Calculated properties

At the BLYP, Reuss's bound, as under hydrostatic pressure level, calcite-type MgCO3 shows a bulk modulus of 96 GPa. Experimentally, it has a bulk modulus of 114 GPa (Voigt-Reuss-Hill average of ultrasonic constants).
At the PBE0 level, AlO(OH) (Pmn21) shows a bulk modulus of 169 GPa. As measured, AlO(OH) (Pmn21) has a bulk modulus of 152 GPa (powder, static compression).
According to r²SCANh, Cs2AgBiCl6 double perovskite (Fm-3m) has a bulk modulus of 28 GPa.
According to vdW-DF3-opt2, rutile MnF2 has a bulk modulus of 92 GPa. Measurements on MnF2 (P42/mnm) find a bulk modulus of 88.3 GPa (ultrasonics).
At the B3LYP, Reuss's bound, as under hydrostatic pressure level, NiSO4·H2O (C2/c) shows a bulk modulus of 57 GPa. In the lab, it shows a bulk modulus of 60 GPa (monoclinic kieserite type (alpha), high-pressure crystallography).
At the vdW-DF-cx level, fluorite-type AuGa2 shows a bulk modulus of 80 GPa.
According to rev-vdW-DF2, GdB6 (Pm-3m) has a bulk modulus of 171 GPa. Measurements on it find a bulk modulus of 190 GPa (single crystal, 298 K, X-ray compression).
At the BEEF-vdW level, InVO4 (Cmcm) shows a bulk modulus of 77 GPa. In the lab, it shows a bulk modulus of 69 GPa (CrVO4-type).
According to PBE0, Reuss's bound, as under hydrostatic pressure, titanite-type CaSi2O5 (C2/c) has a bulk modulus of 173 GPa. Experimentally, CaSi2O5 (C2/c) has a bulk modulus of 178.2 GPa (single crystal, single-crystal X-ray diffraction to 5.9 GPa).
According to optB88-vdW, c-BN has a bulk modulus of 372 GPa. Experiment gives it a bulk modulus of 400 GPa (zinc blende, Brillouin scattering).
According to r2SCAN, gillespite (BaFeSi4O10) has a bulk modulus of 90 GPa. In the lab, BaFeSi4O10 (P4/ncc) shows a bulk modulus of 62 GPa (gillespite I (tetragonal), single crystal, isothermal, static compression).
At the LAK level, MgSiO3 ilmenite shows a bulk modulus of 214 GPa. As measured, MgSiO3 (R-3) has a bulk modulus of 212 GPa (ilmenite, 300 K).
At the PBE0, Reuss's bound, as under hydrostatic pressure level, Ca2CuO3 (Immm) shows a bulk modulus of 118 GPa.
At the RPBE, Reuss's bound, as under hydrostatic pressure level, BaMgF4 (Cmc21) shows a bulk modulus of 48 GPa. In the lab, BaMgF4 (Cmc21) shows a bulk modulus of 60.65 GPa (orthorhombic, 293 K, adiabatic, Hill average of measured single-crystal constants, ultrasonic pulse).
According to LDA, Reuss's bound, as under hydrostatic pressure, MnSiO3 clinopyroxene has a bulk modulus of 75 GPa. In the lab, it shows a bulk modulus of 102 GPa (clinopyroxene P21/c).
At the PET-OMat, Reuss's bound at 300 K, on a structure that the potential relaxed and DFT didn't level, Cr2O3 (R-3c) shows a bulk modulus of 188 GPa. Measurements on it find a bulk modulus of 234 GPa.